{"formula": "CaS2", "sg": "I4/mcm", "xc": "GGA-PBEsol", "effective mass of electrons [m_e]": 0.56}
{"formula": "KMg4SbBi2", "sg": "P4/mmm", "xc": "r²SCAN", "density ρ [g cm⁻³]": 4.460, "mean nearest-neighbour distance [angstrom]": 3.036, "lattice parameter a [angstrom]": 4.741, "c-axis length [angstrom]": 11.20, "mean bond length between the K site and its 20 nearest neighbours [angstrom]": 4.319}
{"formula": "MoSrF6", "sg": "C2/m, monoclinic", "case": "ε_biax = +1.5% in the (100) plane", "xc": "HSE03", "total magnetic moment per atom [μB per atom]": 0.25}
{"formula": "AgNi4Zr", "sg": "F-43m, cubic", "case": "ε_biax = +2.4% in the (001) plane", "xc": "PET-OMAD-S (machine-learned potential)", "cell volume per atom [Å³ per atom]": 13.1}
{"formula": "rubidium hexafluoroiridate(V)", "sg": "R-3m, rhombohedral", "case": "in the unit cell of KIrF6", "xc": "GGA-PBEsol", "total magnetic moment per atom [μB per atom]": 0.25}
{"formula": "B3AlP3As", "sg": "Amm2, orthorhombic", "xc": "MS0", "ΔHf [eV per atom]": -0.21}
{"formula": "2H-zinc selenide", "xc": "GW (G0W0@HSE06)", "calculated minimum direct energy gap [eV]": 2.969, "experiment": "band gap 2.87 eV (at 15 K, by transmission spectroscopy, on a single crystal)"}
{"formula": "CoNi5", "sg": "Cmmm", "xc": "EAM (force field)", "cell volume per atom [Å³ per atom]": 10.9}
{"formula": "ZnCoSi", "sg": "P21/m, monoclinic", "xc": "SevenNet-0 (machine-learned potential)", "compression modulus [GPa]": 112}
{"formula": "antifluorite Na2S", "sg": "Fm-3m", "xc": "GGA-PBEsol", "cell volume per atom [Å³ per atom]": 22.8, "experiment": "volume 23.39 Å³/atom (diffraction)"}
{"formula": "Al3CuAg2", "sg": "Pm, monoclinic", "xc": "GGA-PBEsol", "compression modulus [GPa]": 108}
{"formula": "HgCa2F6", "sg": "Immm, orthorhombic", "case": "ε_biax = -2.4% in the (001) plane", "xc": "GGA-PBEsol", "calculated bandgap energy [eV]": 2.92}
{"formula": "Al6AgCa", "sg": "P4/mmm, tetragonal", "xc": "HSE", "DOS near EF (about ±0.2 eV) [states/eV per atom]": 0.196}
{"formula": "Zn2ScY", "sg": "P4/mmm, tetragonal", "xc": "HSE", "lowest q = 0 optical phonon frequency ν_opt (minus sign if imaginary) [cm^-1]": 122.2}
{"formula": "NiIr2La2", "sg": "Immm, orthorhombic", "case": "(001) plane strained biaxially by +4.5%, remaining dimensions unchanged", "xc": "LDA", "DOS near EF (about ±0.2 eV) [states/eV per atom]": 0.570}
{"formula": "AgTi", "sg": "Pmma, orthorhombic", "xc": "HSE", "lowest q = 0 optical phonon frequency ν_opt (minus sign if imaginary) [cm^-1]": 83.66}